Computed values

CdZnSSe (P3m1), on the lattice of HgZnSSe; DFT (LDA); hole mass (harmonic mean over directions): 0.252 m_e
MnNiCoPd (P4mm); WC; density of states within about 0.2 eV of the Fermi level: 0.950 states/eV per atom; mean Fermi velocity: 2.600 10⁵ m/s; spin polarisation near the Fermi level: -64.28 %; largest spin moment on one atom: 3.415 μB
NaCuH₂S₂ (Pccm), (010) biaxial strain, ε = +1%; DFT (r2SCAN); theoretical band gap: 2.1 eV
MgVAsO₆ (Cm), P = 1.5 GPa; DFT-PBEsol; mean electron mass: 4.27 electron masses
rhombohedral nickel(III) fluoride (R3̄c); DFT-PBE; volume: 11 Å³ per atom
ordered Ga₀.₅Al₁.₅O₃ (Cm); PET-MAD-S 1.6 (machine-learned potential); volume: 10 Å³ per atom
Nb2V2CN3 (Cm), -2% uniaxial strain along [001]; DFT-PBE; volume: 10 Å³ per atom
Ba₂LaSbO₆ (R3̄); DFT-PBE; lattice constant a: 6.185 Å; lattice constant c: 14.95 Å; density: 6.348 g/cm³; mean distance to the nearest neighbour: 2.212 Å; shortest distance from Ba to its first shell of neighbours: 2.771 Å; longest distance from Ba to its first shell of neighbours: 2.771 Å
Ti2VPt (Fm-3m); PET-OMat-S (machine-learned potential); energy of formation: -0.5 eV per atom
Rb₃TaO₈ (I4̄2m); MACE-MPA-0 (machine-learned potential); volume: 18 Å³ per atom [measured: volume 16.76 Å³/atom (diffraction)]
ordered Ga₀.₈Al₀.₂As₀.₂P₀.₂Sb₀.₆ (Cm), +3% strain applied along the [001] axis; DFT-PBE; lattice constant a: 14.04 Å; lattice constant b: 4.206 Å; lattice constant c: 10.67 Å; density: 4.747 g/cm³; mean distance to the nearest neighbour: 2.547 Å; shortest distance from As to its first shell of neighbours: 2.527 Å
Cs₂BiSbO₄ (C2); DFT-PBEsol; volume: 24 Å³ per atom
ordered CuIn₀.₅Al₀.₅O₂ (P3̄m1); DFT-PBE (remark: doubtful); mean electronic relative permittivity: 5.426; long-wavelength refractive index (mean over directions): 2.329
CaMgOS (Pm), ordered, space group Pm, 67% unlike pairs; BLYP (remark: doubtful: the cells may differ in a second way, such as a distortion that only some of them made, so their differences needn't come from the stated change); volume: 19 Å³ per atom
HgSiBi₂ (P3m1), constrained to the CdSiBi₂ lattice; DFT-PBE; density of states within about 0.2 eV of the Fermi level: 0.516 states/eV per atom; mean Fermi velocity: 4.596 10⁵ m/s
ordered Ta₀.₅Nb₀.₅P (Imm2), +1.5% strain applied along the [010] axis; PET-MAD-S 1.6 (machine-learned potential); energy relative to the unstrained cell: 2.600 meV/atom; uniaxial stress, positive in tension: 3.502 GPa